DFT results

At the DFT-HSE06 level, As replacing Sb (site 2 of 8) in InGa4Al3Sb8 [No. 8] (1-in-24 replacement) shows a theoretical largest energy gap near the Fermi level of 0.945 eV and a theoretical occupied-unoccupied gap of 0.945 eV.
According to HISS+SOC, lead diselenide(100) surface [No. 140] (9.6 Å thick film) (remark: doubtful: it includes the strain energy of another functional's geometry) has a surface formation energy of 0.35 J/m^2.
At the DD-RSH-CAM level, Co replacing Nb in fergusonite yttrium orthoniobate [No. 15] (1-in-4 replacement) (remark: doubtful) shows a theoretical largest energy gap near the Fermi level of 2.687 eV. Measurements on YNbO4 (C2/c) find an optical gap of 4.4 eV (at an unstated temperature, from Tauc plots of transmittance, on a single crystal).
At the BEEF-vdW level, Re substituting for Y in rock-salt YN [Fm-3m] (1 in 16) shows a net μ_spin per cell of 2.002 Bohr magnetons and a maximum local spin moment of 1.414 Bohr magnetons.
At the DFT-r2SCAN level, Hf7TiCo4Au4 [No. 8] shows a theoretical E_gap of 0.00 eV.
According to r²SCAN+D3(BJ), CdHgZnS3 [No. 4] has a mean atomic volume of 23.1 Å3/atom.
At the DFT-r2SCAN level, Ge4Sn2SeTe5 [No. 8] (remark: doubtful) shows an average electron effective mass of 0.22 m_0.
At the r²SCAN+D3(BJ) level, PtCu6(10-11) surface [No. 166] (10.4 Å thick film) shows a surface formation energy of 2.30 J/m^2.